First-principles data

| Compound | Symmetry | System | Functional | Theoretical lowest direct band-gap energy E_dir [eV] | measured |
|---|---|---|---|---|---|
| TlHF2 | - | (100) surface slab, about 9 Å thick (on the ordered crystal's own axes), with Cl for the outermost F | hybrid DFT (HSE06) | 3.961 | - |
| monoclinic CdZnS2 | No. 8 | - | HISS | 3.015 | - |
| tetragonal lead dioxide(110) | No. 87 | 15.9 Å film | TASK | 1.247 | - |
| tetragonal Ag4TeO5(001) | No. 87 | 7.8 Å film | r2SCAN+SOC | 0.670 | - |
| cubic Cs2PoAt6(111) | No. 225 | 6.9 Å film | TASK | 2.258 | - |
| LaY2ScO6 | Cm | - | BEEF-vdW | 3.849 | - |
| tetragonal Mg2CuInS4(100) | No. 121 | 14.0 Å film | hybrid DFT (HSE06) | 2.474 | - |
| trigonal In4NP3(11-20) | No. 156 | 8.0 Å film | hybrid DFT (HSE06) | 1.573 | - |
| trigonal In2TeSe | No. 164 | two-dimensional (2D) nanosheet, 2 layers | HSE06+D3(BJ) | 1.647 | - |
| rhombohedral RbNaTlBi(11-20) | No. 160 | 5.3 Å film | TM | 0.821 | - |
| RbCaSb | P4/nmm | - | DFT (r2SCAN) | 2.197 | - |
| monoclinic GaAl2N3(100) | No. 12 | 18.5 Å film | hybrid DFT (HSE06) | 3.266 | GaAl2N3 (alloy, P63mc): band gap 4.87 eV (film, optical transmittance and reflectance) |
| orthorhombic Ag2TeS(100) | No. 36 | 4.4 Å film | DFT (r2SCAN) | 1.529 | - |
| half-Heusler TiIrAs(110) | - | 8.3 Å film | hybrid DFT (HSE06) | 0.507 | - |
| trigonal WAlN2(11-20) | No. 156 | 6.0 Å film | hybrid DFT (HSE06) | 0.562 | - |
| monoclinic Ag2Zn2TeO6(010) | No. 12 | 9.2 Å film | DFT (LDA) | 0.974 | - |